Hg3Zn2S5 in I-4m2, +0.5% uniaxial strain along [001]; PET-OMat-S (machine-learned potential); volume 24 Å³/atom
Bi4SSeTe4 in R3m; GFN1-xTB (tight binding); volume 28 Å³/atom
B2AsBi in R3m, +2% uniaxial strain along [11-20]; r²SCAN+SOC; volume 17 Å³/atom
C3S8 in P-1, at 1 GPa; HSE06+D3; volume 20 Å³/atom; vs experiment: C3S8 (P-1) at ambient pressure: volume 20.98 Å³/atom (diffraction)
cubic LuPt2Al in #225; BEEF-vdW; volume 18 Å³/atom
monoclinic C2H6O6 in #14, under 1.5 GPa; PET-MAD-S 1.6+D3(BJ) (machine-learned potential); volume 8 Å³/atom; vs experiment: C2H6O6 (P21/c) at ambient pressure: volume 8.75 Å³/atom (100 K, diffraction)
α-Na2CO3, ε_biax = -1% in the (0001) plane; DFT (LDA); volume 11 Å³/atom; vs experiment: unstrained Na2CO3 (C2/m): volume 11.56 Å³/atom (295 K, diffraction)
CuHg2AlTe4 in Pmn21, -2% uniaxial strain along [100]; PET-OMAD-S+D3(BJ) (machine-learned potential); volume 29 Å³/atom
monoclinic MgHg2Zn3Se6 in #8; DFT-PBEsol; volume 25 Å³/atom
tetragonal WRh4Al3 in #139; DFT-r2SCAN; volume 14 Å³/atom
tetragonal NOClF4 in #108, under 1 GPa; r²SCAN+D3(BJ); volume 13 Å³/atom
rhombohedral La2GaTe in #166; N12; volume 31 Å³/atom
C4H2N2Se4 in P21/c, at 4.5 GPa; r²SCAN+rVV10; volume 13 Å³/atom
RuP4 in C2221; DFT-r2SCAN; volume 16 Å³/atom; vs experiment: RuP4 (P-1): volume 15.44 Å³/atom (diffraction)
orthorhombic V5Rh6Ni in #71, -1% uniaxial deformation along [100]; DFT-r2SCAN; volume 13 Å³/atom
monoclinic C18H8N4Te2 in #12, ε_biax = -1% in the (001) plane; r²SCAN+D3(BJ); volume 11 Å³/atom
monoclinic In2Sc3GaN6 in #6; DFT-PBEsol; volume 11 Å³/atom
orthorhombic ordered In0.2Ga0.8P0.4As0.6 in #44, ε_biax = -4.5% in the (001) plane; DFT-r2SCAN; volume 22 Å³/atom
rhombohedral PbHgSTe in #160, under 0.5 GPa; MACE-MPA-0 (machine-learned potential); volume 28 Å³/atom
tetragonal Bi2S2Te in #139; DFT-PBEsol; volume 27 Å³/atom
tetragonal Y2Mn3CoSi4 in #115; DFT-PBEsol; volume 15 Å³/atom
rhombohedral Hf4Mo in #166; DFT-HSE06; volume 21 Å³/atom
MoCl3 in Pm-3m, at 1 GPa; DFT-r2SCAN; volume 27 Å³/atom; vs experiment: MoCl3 (C2/c) at ambient pressure: volume 22.32 Å³/atom (diffraction)
tetragonal Sr2SnO4 in #138, ε_biax = +1.2% in the (001) plane; rigid-ion Morse (force field); volume 15 Å³/atom